We ran PBEsol on LaNiP (P-6m2) and found that its resistivity at 300 K is 47.3 μΩ cm.
We ran r2SCAN on ScTe (P6_3/mmc) and found that its resistivity at 300 K is 81.8 μΩ cm.
When Hf2InC (P63/mmc) is measured, the resistivity is 19 μΩ cm (300 K). We ran r2SCAN on Hf2InC MAX phase and found that its resistivity at 300 K is 12.6 μΩ cm.
We ran PBEsol on ThAuSi (P-6m2) and found that its resistivity at 300 K is 91.7 μΩ cm.
In experiments on NiSi (Pnma), the resistivity is 14 μΩ cm. When B31 NiSi is calculated with r2SCAN, the resistivity at 300 K is 9.3 μΩ cm.
When Li2Pt2H3 (Cmmm) is calculated with r2SCAN, the resistivity at 300 K is 4.2 μΩ cm.
We ran PBEsol on YZr2N3 (I4/mmm) and found that its resistivity at 300 K is 17.8 μΩ cm.
We ran PBEsol on Zr2ReIn (P4/mmm) and found that its resistivity at 300 K is 29.5 μΩ cm.
In experiments on PdTe (NiAs-type hexagonal, P63/mmc), the resistivity is 61.7 μΩ cm (single crystal, 300 K, four-probe resistivity). We ran PBEsol on PdTe (R3m) and found that its resistivity at 300 K is 34.0 μΩ cm.
When Ca2Pd2Cu (Immm) is calculated with r2SCAN, the resistivity at 300 K is 7.8 μΩ cm.
When Th2Sb2AsS (P4mm) is calculated with r2SCAN, the resistivity at 300 K is 15.5 μΩ cm.
When KBa3Ge4 (Pmm2) is calculated with PBEsol, the resistivity at 300 K is 107.7 μΩ cm.
When Ni2Al2Ge (P-3m1) is calculated with r2SCAN, the resistivity at 300 K is 8.1 μΩ cm.
We ran r2SCAN on PdHg2 (P4/mmm) and found that its resistivity at 300 K is 17.3 μΩ cm.
Measurements on V2AlC (P63/mmc) find a resistivity of 80 μΩ cm (polycrystal, 295 K, four-probe). We ran PBEsol on 211 MAX phase V2AlC and found that its resistivity at 300 K is 16.3 μΩ cm.
When ScCd3 (P6_3/mmc) is calculated with r2SCAN, the resistivity at 300 K is 18.9 μΩ cm.